Formula & Space group & System & experimental value & Functional & Remark & Result \\
\hline
rhombohedral intermetallic Co$_{2}$Pt$_{3}$Cu$_{2}$ & R3m & - & - & DFT (PBEsol) & doubtful & unit-cell parameter a 2.662 angstrom; c lattice constant 44.31 angstrom; crystallographic density D$_{x}$ 15.20 g/cm³; mean nearest-neighbour (NN) spacing 2.550 angstrom \\
orthorhombic tantalum phosphide (TaP) & Cmcm & +2% (001) biaxial strain & unstrained TaP (tetragonal, I41md): density 11.15 g/cm³ (theoretical density) & DFT (r2SCAN) & - & unit-cell parameter a 3.255 angstrom; b 9.096 angstrom; c lattice constant 4.347 angstrom; crystallographic density D$_{x}$ 10.94 g/cm³; mean nearest-neighbour (NN) spacing 2.519 angstrom; shortest center-to-vertex distance in the P coordination polyhedron 2.519 angstrom \\
rhombohedral lead zinc selenide (Pb$_{4}$Zn$_{3}$Se$_{7}$) & R3m & at 4 gigapascals & - & DFT (PBEsol) & - & unit-cell parameter a 3.947 angstrom; c lattice constant 69.83 angstrom; crystallographic density D$_{x}$ 8.341 g/cm³; mean nearest-neighbour (NN) spacing 2.775 angstrom; shortest center-to-vertex distance in the Pb coordination polyhedron 2.941 angstrom; distance from Pb to its farthest first-shell neighbor 2.979 angstrom \\
trigonal ZrP$_{2}$O$_{6}$H$_{2}$ & P$\bar{3}$m1 & +1.6% (0001) biaxial strain & unstrained ZrP2O6H2 (P-3m1): a = 5.418, c = 5.579 Å (diffraction) & HSE06+D3 & - & unit-cell parameter a 5.531 angstrom; crystallographic density D$_{x}$ 2.926 g/cm³; mean nearest-neighbour (NN) spacing 1.524 angstrom; shortest center-to-vertex distance in the P coordination polyhedron 1.391 angstrom; distance from P to its farthest first-shell neighbor 1.519 angstrom; strain perpendicular to the (0001) plane -2.481 % \\
Ag2CdSnTeS2Se & Cm & -1.2% uniaxial strain along [010] & - & hybrid DFT (HSE06) & - & unit-cell parameter a 8.636 angstrom; b 8.207 angstrom; c lattice constant 7.559 angstrom; crystallographic density D$_{x}$ 5.393 g/cm³; mean nearest-neighbour (NN) spacing 2.535 angstrom; shortest center-to-vertex distance in the S coordination polyhedron 2.436 angstrom \\
MgGeTe2 & P4/mmm & - & - & DFT (r2SCAN) & - & unit-cell parameter a 4.223 angstrom; c lattice constant 5.926 angstrom; crystallographic density D$_{x}$ 5.533 g/cm³; mean nearest-neighbour (NN) spacing 2.963 angstrom \\
tetragonal intermetallic MnCoGa & I4mm & - & - & DFT (PBEsol) & - & unit-cell parameter a 2.959 angstrom; c lattice constant 8.284 angstrom; crystallographic density D$_{x}$ 8.404 g/cm³; mean nearest-neighbour (NN) spacing 2.476 angstrom \\
tetragonal copper gold aluminum sulfide (CuAuAl$_{2}$S$_{4}$) & I$\bar{4}$ & at 2 gigapascals & - & hybrid DFT (HSE06) & - & unit-cell parameter a 5.421 angstrom; c lattice constant 10.47 angstrom; crystallographic density D$_{x}$ 4.781 g/cm³; mean nearest-neighbour (NN) spacing 2.284 angstrom; mean S-site bond distance (CN = 4) 2.324 angstrom \\
ScBiO3 & Cc & +1.5% uniaxial strain along [001] & - & DFT (PBEsol) & - & unit-cell parameter a 9.807 angstrom; b 5.763 angstrom; c lattice constant 10.17 angstrom; crystallographic density D$_{x}$ 7.375 g/cm³; mean nearest-neighbour (NN) spacing 2.113 angstrom; shortest center-to-vertex distance in the Bi coordination polyhedron 2.201 angstrom \\
tetragonal intermetallic MnFe$_{6}$Co & P4/mmm & uniaxial strain ε = +0.75% along [001] & - & DFT (PBEsol) & - & unit-cell parameter a 3.929 angstrom; c lattice constant 5.626 angstrom; crystallographic density D$_{x}$ 8.584 g/cm³; mean nearest-neighbour (NN) spacing 2.414 angstrom; shortest center-to-vertex distance in the Co coordination polyhedron 2.421 angstrom; distance from Co to its farthest first-shell neighbor 2.421 angstrom \\
RhNiPt2Al4 & Imm2 & -2.4% uniaxial strain along [010] & - & DFT (r2SCAN) & doubtful: the k-mesh, or the interpolation on it, may be too coarse & unit-cell parameter a 5.916 angstrom; c lattice constant 12.53 angstrom; shortest center-to-vertex distance in the Al coordination polyhedron 2.551 angstrom; distance from Al to its farthest first-shell neighbor 3.188 angstrom \\
monoclinic calcium silver bismuth selenide (Ca$_{2}$AgBiSe$_{4}$) & P2/m & - & - & DFT (r2SCAN) & - & unit-cell parameter a 7.186 angstrom; b 4.204 angstrom; c lattice constant 7.266 angstrom; crystallographic density D$_{x}$ 5.723 g/cm³; mean nearest-neighbour (NN) spacing 2.945 angstrom; β (conventional cell) 109.5 deg \\
monoclinic WInOBr$_{4}$ & C2/m & -1.5% (100) biaxial strain & - & rev-vdW-DF2 & - & unit-cell parameter a 13.03 angstrom; b 3.751 angstrom; c lattice constant 7.599 angstrom; crystallographic density D$_{x}$ 5.946 g/cm³; mean nearest-neighbour (NN) spacing 2.446 angstrom; shortest center-to-vertex distance in the W coordination polyhedron 1.876 angstrom \\
rock-salt GeSe & Fm-3m & at 2 GPa & GeSe (high-temperature cubic B1, Fm-3m) at ambient pressure: a = 5.73 Å; GeSe (orthorhombic, Pnma) at ambient pressure: density 5.52 g/cm³ & r2SCAN+rVV10 & - & unit-cell parameter a 5.538 angstrom; crystallographic density D$_{x}$ 5.929 g/cm³; mean nearest-neighbour (NN) spacing 2.769 angstrom; closest interatomic contact involving germanium 2.769 angstrom \\
hexagonal copper indium bismuth antimonide (Cu$_{6}$In$_{2}$BiSb) & P$\bar{6}$m2 & - & - & DFT (r2SCAN) & - & unit-cell parameter a 4.429 angstrom; c lattice constant 10.56 angstrom; crystallographic density D$_{x}$ 8.717 g/cm³; mean nearest-neighbour (NN) spacing 2.554 angstrom \\
tetragonal intermetallic Cu$_{12}$Zn$_{3}$Sn & P4/mmm & at 16 gigapascals & - & DFT (r2SCAN) & - & unit-cell parameter a 3.611 angstrom; c lattice constant 14.00 angstrom; crystallographic density D$_{x}$ 9.803 g/cm³; mean nearest-neighbour (NN) spacing 2.488 angstrom; shortest center-to-vertex distance in the Zn coordination polyhedron 2.475 angstrom; distance from Zn to its farthest first-shell neighbor 2.553 angstrom \\